First-principles data

[r2SCAN] BaTiTeO6 in #149: theoretical smallest direct gap including spin–orbit coupling (SOC) = 2.96 eV
[r²SCAN+rVV10] TlLuTe2 in #166: theoretical smallest direct gap including spin–orbit coupling (SOC) = 1.52 eV
[r2SCAN] PbCu2O2 in C2/c: theoretical smallest direct gap including spin–orbit coupling (SOC) = 0.89 eV [experimental value: band gap = 1.7 eV (powder, optical measurement)]
[r2SCAN] Cu2CdGeTeS3 in #8: theoretical smallest direct gap including spin–orbit coupling (SOC) = 0.49 eV
[r2SCAN] calciotantite (CaTa4O11): theoretical smallest direct gap including spin–orbit coupling (SOC) = 4.04 eV [experimental value: band gap = 4.5 eV (optical transmission)]
[r²SCAN+rVV10] ZnRe2O8 (zinc perrhenate) in #164: theoretical smallest direct gap including spin–orbit coupling (SOC) = 4.48 eV
[r2SCAN] La2Bi4O9 in #5: theoretical smallest direct gap including spin–orbit coupling (SOC) = 2.00 eV
[r²SCAN+rVV10] In3HfF7 in #8: theoretical smallest direct gap including spin–orbit coupling (SOC) = 2.87 eV
[r2SCAN] TlC4O2F2 in P-1: theoretical smallest direct gap including spin–orbit coupling (SOC) = 3.30 eV
[r2SCAN] Ca3Ta2O8 in #88: theoretical smallest direct gap including spin–orbit coupling (SOC) = 4.73 eV
[r²SCAN+rVV10] TaS3 (tantalum trisulfide) in #11: theoretical smallest direct gap including spin–orbit coupling (SOC) = 0.38 eV [experimental value: TaS3 (orthorhombic, C2221): band gap = 0.14 eV (Peierls (CDW) gap, low-temperature state below 215 K, resistivity vs temperature)]
[r²SCAN+rVV10] BaAu2GeSe3S in #1: theoretical smallest direct gap including spin–orbit coupling (SOC) = 0.77 eV
[r2SCAN] La4Bi2O9 in #1: theoretical smallest direct gap including spin–orbit coupling (SOC) = 2.95 eV
[r2SCAN] TeSO4 in #46: theoretical smallest direct gap including spin–orbit coupling (SOC) = 3.57 eV
[r²SCAN+rVV10] Ge3Sb2O9 in P63/m: theoretical smallest direct gap including spin–orbit coupling (SOC) = 3.92 eV
[r2SCAN] KBiO2 in C2/c: theoretical smallest direct gap including spin–orbit coupling (SOC) = 2.10 eV
[r²SCAN+rVV10] RbPb2Br5 in #140: theoretical smallest direct gap including spin–orbit coupling (SOC) = 2.87 eV [experimental value: optical gap = 3.51 eV (tetragonal layered, powder, optical absorption spectroscopy)]
[r2SCAN] YAlTeO6 in #163: theoretical smallest direct gap including spin–orbit coupling (SOC) = 4.58 eV
[r2SCAN] Ba4Ta2O9 in #176: theoretical smallest direct gap including spin–orbit coupling (SOC) = 4.58 eV
[r²SCAN+rVV10] BiSbOS2 in #129: theoretical smallest direct gap including spin–orbit coupling (SOC) = 0.18 eV
[r2SCAN] PbZrO3 (PZO) in #99: theoretical smallest direct gap including spin–orbit coupling (SOC) = 2.80 eV
[r2SCAN] La3BiSn4O14 in #166: theoretical smallest direct gap including spin–orbit coupling (SOC) = 3.80 eV
[r2SCAN] Ag2HgSiSe2S2 in #5: theoretical smallest direct gap including spin–orbit coupling (SOC) = 0.79 eV
[r²SCAN+rVV10] RbYbBr3 in #62: theoretical smallest direct gap including spin–orbit coupling (SOC) = 0.31 eV
[r²SCAN+rVV10] rucklidgeite (PbBi2Te4): theoretical smallest direct gap including spin–orbit coupling (SOC) = 0.13 eV
[r2SCAN] BaPtV2O8 in #12: theoretical smallest direct gap including spin–orbit coupling (SOC) = 2.18 eV
[r²SCAN+rVV10] ordered Mg0.5Zn0.5Te in #156: theoretical smallest direct gap including spin–orbit coupling (SOC) = 1.57 eV
[r2SCAN] Ba3SrTa2O9 in #194: theoretical smallest direct gap including spin–orbit coupling (SOC) = 4.40 eV
[r²SCAN+rVV10] BiSeBr (bismuth selenobromide) in #62: theoretical smallest direct gap including spin–orbit coupling (SOC) = 1.23 eV [experimental value: BiSeBr (Pnma): smallest direct gap = 1.54 eV (film, room-temperature photoluminescence peak)]
[r2SCAN] half-Heusler TiIrAs in F-43m: theoretical smallest direct gap including spin–orbit coupling (SOC) = 0.97 eV
[r2SCAN] TiSnO4 in #109: theoretical smallest direct gap including spin–orbit coupling (SOC) = 2.20 eV
[r2SCAN] La3Zn3Ge2SbO14 in #150: theoretical smallest direct gap including spin–orbit coupling (SOC) = 3.65 eV